Calculations on TaW2N3 (space group No. 189) with DFT-r2SCAN (remark: doubtful) yield a density of states within about 0.2 eV of the Fermi level of 0.454 states/eV per atom.

Calculations on K8TeSe3 (space group No. 221) with PBEsol+D3(BJ) yield a bulk modulus of 22 GPa.

With PET-OMAD-S (machine-learned potential), we obtain for L10 AuCu a volume of 14.2 Å³/atom. In experiments on it, the volume is 14.39 Å³/atom (diffraction).

With DFT-PBEsol, we obtain for Cu3Au-type ScPt3 a lowest optical phonon at the zone centre (negative if imaginary) of 126.0 cm⁻¹, an electron-phonon coupling constant λ of 0.292 and an electrons' mean free path at 300 K of 9.187 nm.

With DFT-PBEsol, we obtain for B2 RhAl (-1.5% uniaxial deformation along [111], cell otherwise fixed) a density of states within about 0.2 eV of the Fermi level of 0.249 states/eV per atom, a mean Fermi velocity of 5.383 10⁵ m/s, a Drude plasma energy (mean over directions) of 4.938 eV, a Drude plasma energy (in the basal plane) of 4.942 eV, a Drude plasma energy (along c) of 4.930 eV and a resistivity times mean free path, ρλ (mean over directions) of 16.99 10⁻¹⁶ Ω m².

With DFT (LDA), we obtain for β-cristobalite SiO2 (space group I-42d) a mean electron mass of 0.55 m_e. Measurements on SiO2 (amorphous) find an electron mass of 0.5 m_e (film, tunnelling effective mass, thermally grown thin oxide, Fowler-Nordheim tunnelling).

Calculations on AsAlNSb (space group No. 160) with DFT-r2SCAN yield a volume of 20.5 Å³/atom.

With PBEsol+D3(BJ)+U, we obtain for Zn2STe (space group P-4m2) (+3% biaxial strain in the (001) plane, other dimensions held) an energy relative to the unstrained cell of 16.92 meV/atom and a mean in-plane stress, positive in tension of 3.891 GPa.

With DFT-PBEsol, we obtain for V3Co (space group Pm-3n) a bulk modulus of 231 GPa.

Calculations on zincblende CdS (space group No. 216) with GW (G0W0@PBE) yield a calculated smallest direct gap of 2.145 eV. In experiments on it, the band gap is 2.4 eV (sphalerite).

Calculations on MoW2 (space group I4/mmm) with DFT-PBEsol yield an elastic Debye temperature of 396.8 K.

Calculations on Au (space group Fm-3m) with DFT-r2SCAN yield a density of states within about 0.4 eV of the Fermi level of 0.288 states/eV per atom.